Simulation summary

Task: estimate the rVV10 result for a two-dimensional crystal of SnTeS$_{4}$ (P2/m) (4L).
Answer: electron affinity (EA) 5.57 eV

Task: estimate the r2SCAN+SOC result for P substituting for Ge (PGe) in Y$_{4}$SiGeS$_{2}$ (I$\bar{4}$m2) (site fraction 1/4).
Answer: substitution energy E$_{sub}$ -1.94 eV

Task: estimate the r2SCAN+rVV10 result for Sc3AlO6 (Cmc21).
Answer: formation enthalpy -3.72 eV/atom

Q: What does DFT (PBEsol) give for a neutral Sn vacancy defect (VSn) in Pd-In-Sn compound Pd$_{8}$InSn$_{2}$ (Immm) (supercell of 33 atoms)?
A: The density of electronic states g(E) within roughly 0.4 eV on either side of the Fermi level is 0.461 states/eV per atom.

Q: What does DFT (PBEsol) give for Ti2NbAl9 (Immm)?
A: The atomic volume is 15.6 Å3/atom.

Q: What does DFT-LDA give for Cd$_{6}$SSe$_{5}$ (010) (Cmmm) (16.8 Å thick) (remark: doubtful: it includes the strain energy of another functional's geometry)?
A: The E$_{surf}$ is 0.40 J/m2.

Q: What does hybrid DFT (HSE06) give for a (010) slab of Ba-In-Ga compound BaIn$_{2}$Ga (Amm2) (7.6 Å thick)?
A: The theoretical energy gap is 0.00 eV.

Task: estimate the DFT (r2SCAN) result for the (110) surface of MgZr3Ti2 (P4/mmm) (8.5 Å film).
Answer: density of electronic states g(E) within roughly 0.2 eV on either side of the Fermi level 1.399 states/eV per atom

Q: What does DFT (PBEsol) give for Mn substituting for Co (MnCo) in CoB (cobalt boride) (I4$_{1}$/amd) (site fraction 1/16)?
A: The density of electronic states g(E) within roughly 0.4 eV on either side of the Fermi level is 0.700 states/eV per atom, the spin polarization near the Fermi level is -13.23 %, the total spin moment per cell is 3.593 μB and the largest atomic spin magnetic moment is 1.466 μB.

Task: estimate the DFT (r2SCAN) result for neutral antisite P on the Ga sublattice (PGa) (site 2 of 3) in Ga$_{5}$AlP$_{6}$ (gallium aluminum phosphide) (P$\bar{4}$m2) (supercell of 48 atoms).
Answer: average outward breathing displacement of the defect's nearest neighbours 0.020 Å and maximum host-atom displacement 0.050 Å

Task: estimate the r2SCAN+rVV10 result for D03 Fe$_{3}$Ge.
Answer: density of electronic states g(E) within roughly 0.4 eV on either side of the Fermi level 0.773 states/eV per atom, spin polarization near the Fermi level -49.21 % and largest atomic spin magnetic moment 2.684 μB
In the lab, Fe3Ge (Pm-3m) shows an ordered moment of 2.2 μB (for Fe, magnetization and Mossbauer spectroscopy).

Q: What does hybrid DFT (HSE06) give for a (10$\bar{1}$0) slab of Mg-Sc-Pd-Au compound Mg$_{3}$Sc$_{3}$Pd$_{2}$Au (P$\bar{6}$2m) (12.4 Å thick)?
A: The theoretical energy gap is 0.00 eV.

Q: What does MACE-MPA-0 (machine-learned potential) give for a neutral Co vacancy defect (VCo) (site 1 of 3) in Co-Ni compound Co$_{3}$Ni$_{5}$ (Pmm2) (32-atom supercell, Co-rich conditions)?
A: The E$_{form}$ is 1.64 eV.

Task: estimate the DFT-LDA result for VPt3 (Pm-3m).
Answer: net magnetization 0.31 μB per atom
Measurements on it find a saturation moment per atom of 0.0253 μB (Cu3Au type, atomically ordered).

Q: What does MS-PBEl give for a neutral Al vacancy (next to 8 Al and 4 W) in W2RhAl5 (P4/mmm) (32-atom cell, from the pure elements) (remark: doubtful: it includes the strain energy of another functional's geometry)?
A: The E$_{form}$ is 1.92 eV.

Q: What does DFT (r2SCAN) give for Ca$_{5}$Si$_{2}$Bi (Fmmm)?
A: The density of electronic states g(E) within roughly 0.4 eV on either side of the Fermi level is 0.293 states/eV per atom.